First-principles data

r²SCAN run on La4PdCu3(210) surface (Pm, No. 6) finished: surface energy = 0.89 J/m2
r²SCAN run on CoNiSi(100) surface (Pnma, No. 62) finished: work function = 4.41 eV
r2SCAN+rVV10 run on Sb2TeS5(001) surface (P2_1/m, No. 11) finished: surface energy = 0.20 J/m2
r2SCAN+U, Reuss's bound at 300 K run on Mg2MnWO6 (R3, No. 146) finished: Reuss bulk modulus at 300 K by r2SCAN+U = 138.2 GPa
a calculation of effective masses (r2SCAN on HSE06's structure, without spin-orbit coupling) run on NaScP2S6 (P-31c, No. 163) finished: distance from the electrons' edge to the other spin's = 0.00 eV, electrons' distance to the next band at their edge = 0.04 eV, holes' least distance to the next band, among the states near their edge = 0.00 eV, hole mass in the lightest direction = 1.46 mₑ, hole mass in the heaviest direction = 25.57 mₑ, distance from the holes' edge to the other spin's = 0.00 eV
r²SCAN run on MgMo2O4 (Fd-3m, No. 227) finished: net magnetic moment = 0.00 μB/atom
r2SCAN+rVV10 run on moncheite (platinum ditelluride) finished: exfoliation energy = 26.5 meV/Å², exfoliation energy without the dispersion term = 5.8 meV/Å²
r2SCAN+rVV10, averaged at 300 K run on SrLa2O4 (Fd-3m, No. 227) finished: mean hole mass = 4.20 mₑ
HSE06+D3 run on Sn8Si(SCN)7NSF8 (Cm) finished: net magnetic moment = 0.00 μB/atom
r2SCAN+rVV10 run on Bi3SbTe6(001) surface (P2_1/m, No. 11) finished: surface energy = 0.25 J/m2
r2SCAN+D4 run on elemental bismuth-I finished: volume = 35.9 Å³/atom; vs observed: volume = 34.99 Å³/atom (4 K, diffraction)
r²SCAN run on Ta3Sb (Pm-3n, No. 223) finished: bulk modulus = 199 GPa
r²SCAN run on TiNi2B4 (Immm) finished: net magnetic moment = 0.00 μB/atom
r²SCAN run on FeCo4(121) surface (I4/m, No. 87) finished: surface energy = 2.53 J/m2
r²SCAN run on Y4SeS2 (R-3m, No. 166) finished: formation energy = -1.88 eV/atom
the study of doping limits (r2SCAN, against HSE06's band edges) run on Sm2Te3 (samarium sesquitelluride) (Pnma, No. 62) finished: n-type doping limit below the conduction-band bottom = -1.14 eV, p-type doping limit above the valence-band top = -0.38 eV